First-principles data

SrPdCuZn (space group R3m, #160); WC; N(E) within ~0.2 eV of E$_{F}$ 0.413 states/eV per atom; mean magnitude of the group velocity on the Fermi surface 6.540 10⁵ m/s
In$_{2}$SnC (space group P6$_{3}$/mmc, #194); DFT (LDA); N(E) within ~0.2 eV of E$_{F}$ 0.252 states/eV per atom
Co$_{6}$PtNi (space group C2/m, #12); BEEF-vdW; N(E) within ~0.2 eV of E$_{F}$ 1.039 states/eV per atom; degree of spin polarisation around E$_{F}$ -72.37 %; maximum spin magnetic moment on a single atom 1.712 μB
Mn$_{2}$CoMg (space group F$\bar{4}$3m, #216), in the Mn$_{2}$CoAl lattice; DFT-PBEsol (remark: doubtful); N(E) within ~0.2 eV of E$_{F}$ 1.138 states/eV per atom; mean magnitude of the group velocity on the Fermi surface 1.452 10⁵ m/s; degree of spin polarisation around E$_{F}$ 86.87 %; maximum spin magnetic moment on a single atom 2.298 μB
VWSiC$_{3}$ (space group P3m1, #156); hybrid DFT (HSE06); N(E) within ~0.2 eV of E$_{F}$ 0.270 states/eV per atom
Ga$_{4}$As$_{3}$N (space group Pm$\bar{3}$m, #221); MS-B86bl (remark: doubtful); N(E) within ~0.2 eV of E$_{F}$ 0.489 states/eV per atom
BaRh$_{3}$Sn$_{2}$ (space group P6/mmm, #191), -3% (11$\bar{2}$0) biaxial strain; DFT (r2SCAN) (remark: doubtful); N(E) within ~0.2 eV of E$_{F}$ 0.287 states/eV per atom; strain energy E$_{s}$ 29.89 meV/atom
Ni$_{3}$Co (space group P6$_{3}$/mmc, #194); hybrid DFT (HSE06); N(E) within ~0.2 eV of E$_{F}$ 0.390 states/eV per atom; degree of spin polarisation around E$_{F}$ -51.57 %; maximum spin magnetic moment on a single atom 2.303 μB [experiment: Ni3Co (alloy, Fm-3m): ordered moment 1.9 μB (for Co, neutron diffuse scattering)]
LaZrC$_{2}$ (space group R$\bar{3}$m, #166); DFT-PBEsol; N(E) within ~0.2 eV of E$_{F}$ 0.652 states/eV per atom; mean magnitude of the group velocity on the Fermi surface 4.058 10⁵ m/s
AlB2-type TiB$_{2}$ (space group P6/mmm, #191), under uniaxial strain of +2.4% in the [11$\bar{2}$0] direction; hybrid DFT (HSE06); N(E) within ~0.2 eV of E$_{F}$ 0.097 states/eV per atom; strain energy E$_{s}$ 9.989 meV/atom; tension-positive uniaxial stress 15.64 GPa
ScRh$_{4}$In$_{3}$ (space group Pmmm, #47); LAK; N(E) within ~0.2 eV of E$_{F}$ 0.280 states/eV per atom
Ga$_{3}$BN$_{2}$Sb$_{2}$ (space group Pm, #6); HSE06+D3(BJ); N(E) within ~0.2 eV of E$_{F}$ 0.191 states/eV per atom
Ca$_{2}$MgPt$_{4}$Al$_{3}$ (space group P$\bar{4}$m2, #115); DFT (r2SCAN); N(E) within ~0.2 eV of E$_{F}$ 0.426 states/eV per atom
NiAs-type ScTe (space group P6$_{3}$/mmc, #194), applied [1$\bar{1}$00]–[11$\bar{2}$0] shear of +1.5%; MS2; N(E) within ~0.2 eV of E$_{F}$ 0.765 states/eV per atom
Mg5Ru4In (space group P4/mmm); HSEsol+SOC; N(E) within ~0.2 eV of E$_{F}$ 0.520 states/eV per atom
CmO2 (space group Fm-3m), -0.5% biaxial strain in the (111) plane; DFT (r2SCAN) (remark: doubtful); N(E) within ~0.2 eV of E$_{F}$ 0.591 states/eV per atom; mean magnitude of the group velocity on the Fermi surface 2.010 10⁵ m/s; degree of spin polarisation around E$_{F}$ 100 %
TaPtSe$_{4}$ (space group P2/m, #10), external pressure of 2 GPa; DFT (r2SCAN); N(E) within ~0.2 eV of E$_{F}$ 0.520 states/eV per atom
ScGeSbSe$_{4}$ (space group R3m, #160), -0.8% (0001) biaxial strain; rev-vdW-DF2; N(E) within ~0.2 eV of E$_{F}$ 0.076 states/eV per atom; strain energy E$_{s}$ 1.056 meV/atom; average of the two in-plane principal stresses (tension taken as positive) -0.763 GPa
Sc4Au3Zn (space group P4/mmm); BEEF-vdW; N(E) within ~0.2 eV of E$_{F}$ 0.812 states/eV per atom; arithmetic mean of the Voigt and Reuss shear moduli 37.90 GPa; modulus of elasticity (Hill average) 99.50 GPa; stiffness matrix element C11 120.1 GPa; stiffness matrix element C12 72.79 GPa; stiffness matrix element C13 71.95 GPa
MnFe$_{4}$Al$_{3}$ (space group P4/mmm, #123), under uniaxial strain of -2% in the [001] direction; DFT (LDA) (remark: doubtful); N(E) within ~0.2 eV of E$_{F}$ 0.929 states/eV per atom; degree of spin polarisation around E$_{F}$ 59.53 %; maximum spin magnetic moment on a single atom 1.459 μB; MAE per atom (> 0 for easy axis) 0.017 meV/atom; MCA energy density (+ easy axis, − easy plane) 0.259 MJ/m³; atomic orbital magnetic moment (most magnetic element) 0.019 μB
Au3PdIn2 (space group P3m1); DFT (LDA); N(E) within ~0.2 eV of E$_{F}$ 0.317 states/eV per atom
CrFe5Al2 (space group I4/mmm), +2.4% uniaxial strain along [001]; DFT (LDA); N(E) within ~0.2 eV of E$_{F}$ 0.999 states/eV per atom; degree of spin polarisation around E$_{F}$ 22.80 %; maximum spin magnetic moment on a single atom 1.880 μB; MAE per atom (> 0 for easy axis) -0.005 meV/atom; MCA energy density (+ easy axis, − easy plane) -0.071 MJ/m³; atomic orbital magnetic moment (most magnetic element) 0.017 μB
PdSn (space group Pnma, #62), under uniaxial strain of +1.5% in the [100] direction; WC; N(E) within ~0.2 eV of E$_{F}$ 0.248 states/eV per atom
Ta$_{2}$Mo$_{2}$CN$_{3}$ (space group P3m1, #156), +1% strain along [0001], no Poisson relaxation; SCAN; N(E) within ~0.2 eV of E$_{F}$ 0.315 states/eV per atom
MgZr$_{3}$As (space group Pm$\bar{3}$m, #221); SCAN; N(E) within ~0.2 eV of E$_{F}$ 0.709 states/eV per atom
ClI (space group P21/c); rev-vdW-DF2; N(E) within ~0.2 eV of E$_{F}$ 0.549 states/eV per atom
Zr4FeNi (space group I422); DFT-PBEsol; N(E) within ~0.2 eV of E$_{F}$ 1.314 states/eV per atom; arithmetic mean of the Voigt and Reuss shear moduli 24.56 GPa; modulus of elasticity (Hill average) 69.11 GPa; stiffness matrix element C11 173.9 GPa; stiffness matrix element C12 149.7 GPa; stiffness matrix element C13 85.39 GPa
Hf3S2Te4 (space group P3m1); r2SCAN+D3(BJ); N(E) within ~0.2 eV of E$_{F}$ 0.138 states/eV per atom
RuNiCoGa (space group F-43m); HISS; N(E) within ~0.2 eV of E$_{F}$ 0.500 states/eV per atom; degree of spin polarisation around E$_{F}$ -68.28 %; maximum spin magnetic moment on a single atom 1.855 μB
NiAuSn$_{6}$ (space group R$\bar{3}$, #148); HISS; N(E) within ~0.2 eV of E$_{F}$ 0.277 states/eV per atom
Sr$_{5}$Pd (space group P4/mmm, #123); DFT (r2SCAN); N(E) within ~0.2 eV of E$_{F}$ 0.881 states/eV per atom
infinite-layer PrNiO$_{2}$; LDA (VWN); N(E) within ~0.2 eV of E$_{F}$ 2.441 states/eV per atom; mean magnitude of the group velocity on the Fermi surface 0.736 10⁵ m/s; degree of spin polarisation around E$_{F}$ 88.67 %; maximum spin magnetic moment on a single atom 1.900 μB